{"formula": "SnSb2O6", "sg": "C2/c, monoclinic", "xc": "GGA-PBEsol", "heat of formation [eV atom⁻¹]": -1.39}
{"formula": "TiPtSe2Te2", "sg": "P-3m1, trigonal", "xc": "vdW-DF-cx", "density of states within about 0.2 eV of the Fermi energy [states/eV per atom]": 0.313}
{"formula": "Zn2SnAs3", "sg": "Cm, monoclinic", "xc": "GGA-PBEsol", "remark": "doubtful: it relaxed to a cell whose proportions differ from the given one's by over 8%", "mean atomic volume [Å³/atom]": 23.9}
{"formula": "C4I4S3", "sg": "P-1, triclinic", "xc": "DD-RSH-CAM", "calculated electronic band gap [eV]": 1.88}
{"formula": "Cd3SSeTe", "sg": "Imm2, orthorhombic", "xc": "GGA-PBEsol", "mean atomic volume [Å³/atom]": 28.9}
{"formula": "Sn3CdS4", "sg": "Pm-3m, cubic", "case": "ε_biax = -2.4% in the (001) plane, all other strains zero", "xc": "GGA-PBEsol", "calculated electronic band gap [eV]": 0.00}
{"formula": "C6H16CoN10O8", "sg": "P-1, triclinic", "case": "(001)-plane biaxial strain: +1.2%", "experiment": "unstrained C6H16CoN10O8 (P-1): volume = 8.76 Å³/atom (193 K, diffraction)", "xc": "r²SCAN+D3(BJ)", "mean atomic volume [Å³/atom]": 8.5}
{"formula": "ZrTi2PdNi3P4", "sg": "Pm, monoclinic", "case": "(001)-plane biaxial strain: +3%", "xc": "HSE06 hybrid DFT", "density of states within about 0.4 eV of the Fermi energy [states/eV per atom]": 0.224}
{"formula": "C3S8", "sg": "P-1, triclinic", "case": "under 1.5 GPa", "experiment": "C3S8 (P-1) at ambient pressure: volume = 20.98 Å³/atom (diffraction)", "xc": "PET-OMat-S+D3(BJ) (machine-learned potential)", "mean atomic volume [Å³/atom]": 18.1}
{"formula": "BaSrGa6AlIn", "sg": "Imm2, orthorhombic", "case": "(010)-plane biaxial strain: -1%", "xc": "PET-MAD-S 1.6 (machine-learned potential)", "strain energy [meV/atom]": 1.473, "half-trace of the in-plane stress tensor (compression negative) [GPa]": -1.042}
{"formula": "HfPd8", "sg": "I4/mmm", "case": "+1% uniaxial strain along [001]", "xc": "PET-OMat-S (machine-learned potential)", "strain energy [meV/atom]": 0.373, "applied uniaxial stress (σ > 0 for tension) [GPa]": 0.796}
{"formula": "N2O", "sg": "Pnma, orthorhombic", "case": "under 2 GPa", "xc": "rev-vdW-DF2", "mean atomic volume [Å³/atom]": 13.0}
{"formula": "SrLa2Cu3Ag3", "sg": "P-62m, hexagonal", "case": "uniaxial strain ε = -0.8% along [11-20]", "xc": "PET-MAD-S 1.6 (machine-learned potential)", "strain energy [meV/atom]": 0.252, "applied uniaxial stress (σ > 0 for tension) [GPa]": -0.405}
{"formula": "Cu2AlBSe4", "sg": "Ama2, orthorhombic", "xc": "GGA-PBEsol", "mean atomic volume [Å³/atom]": 19.0}
{"formula": "Zn2V2Se3S3", "sg": "Pm, monoclinic", "xc": "MACE-MPA-0 (machine-learned potential)", "isotropic shear modulus μ (Hill approximation) [GPa]": 21.66, "Young's modulus (Voigt–Reuss–Hill average) [GPa]": 53.57, "Poisson's ratio from the Hill-averaged bulk and shear moduli": 0.237, "longitudinal wave velocity of the polycrystalline aggregate [km/s]": 3.735, "transverse elastic wave velocity in the polycrystal [km/s]": 2.194, "Debye temperature from elastic constants [K]": 263.0}
{"formula": "GeBrF3", "sg": "Cmc21, orthorhombic", "case": "under 3 GPa", "xc": "HSE06+D3", "unit-cell parameter a [Å]": 7.128, "lattice parameter b [Å]": 10.45, "c [Å]": 4.686, "crystal density [g/cm3]": 3.986, "average distance from each atom to its closest neighbor [Å]": 1.800, "d_avg (Br site to first-shell neighbours) [Å]": 2.197}
{"formula": "KTlZn2P2", "sg": "P-3m1, trigonal", "xc": "HSE06 hybrid DFT", "calculated electronic band gap [eV]": 1.10}
{"formula": "P-Ti3AlC", "xc": "HSE06 hybrid DFT", "calculated electronic band gap [eV]": 0.00}
{"formula": "FeNi2Al4", "sg": "I4/mmm, tetragonal", "xc": "vdW-DF", "net spin moment [μ_B/atom]": 0.15}
{"formula": "LiN3", "sg": "R-3m, rhombohedral", "xc": "MACE-MPA-0 (machine-learned potential)", "mean atomic volume [Å³/atom]": 12.2}
{"formula": "Zr4Cr2IrRh", "sg": "P4/mmm, tetragonal", "case": "lattice parameters set to Nb4Cr2IrRh values", "xc": "GGA-PBEsol", "net spin moment [μ_B/atom]": 0.08}
{"formula": "SrAu2Zn2", "sg": "P4/nmm", "xc": "GGA-PBEsol", "calculated electronic band gap [eV]": 0.00}
{"formula": "In8Se3", "sg": "R-3m", "xc": "TM", "remark": "doubtful: it includes the strain energy of another functional's geometry", "heat of formation [eV atom⁻¹]": -0.19}
{"formula": "Mg2Pb5S5Se2", "sg": "Cm, monoclinic", "xc": "DFT-LDA", "calculated electronic band gap [eV]": 0.49}
{"formula": "InPS3", "sg": "Immm, orthorhombic", "xc": "revPBE0", "absorption edge at α = 10 μm⁻¹ [eV]": 3.972, "reflectivity at 589 nm [%]": 17.64, "real part of the complex refractive index at 589 nm": 2.449, "extinction coefficient at 589 nm": 0.000, "real part of the complex refractive index at 193 nm": 2.811, "extinction coefficient at 193 nm": 1.872}
{"formula": "half-Heusler YNiBi", "case": "ε_biax = +2% in the (001) plane, all other strains zero", "xc": "r2SCAN meta-GGA", "remark": "without LO-TO splitting", "maximum zone-center phonon frequency (no LO-TO splitting) [1/cm]": 172}
{"formula": "LiZn2AlSe4", "sg": "I-4", "xc": "GGA-PBEsol", "mean atomic volume [Å³/atom]": 22.4}
{"formula": "V5MnOs4", "sg": "P4/mmm, tetragonal", "xc": "r2SCAN meta-GGA", "mean atomic volume [Å³/atom]": 13.2}
{"formula": "Ba2AgSbO6", "sg": "I4/m, tetragonal", "case": "uniaxial strain ε = +1.2% along [001]", "xc": "HLE17", "mh* (harmonic average over directions) [m₀]": 3.078}
{"formula": "CdSiP2", "sg": "P-4m2", "xc": "SevenNet-l3i5 (machine-learned potential)", "mean atomic volume [Å³/atom]": 21.8}
{"formula": "BaIn", "sg": "P-1, triclinic", "xc": "GGA-PBEsol", "unit-cell parameter a [Å]": 6.518, "lattice parameter b [Å]": 6.626, "c [Å]": 7.074, "crystal density [g/cm3]": 5.797, "average distance from each atom to its closest neighbor [Å]": 3.288, "smallest separation between any indium atom and another atom [Å]": 3.097}
{"formula": "YAgO2", "sg": "P63/mmc", "xc": "GGA-PBEsol", "bulk modulus [GPa]": 117}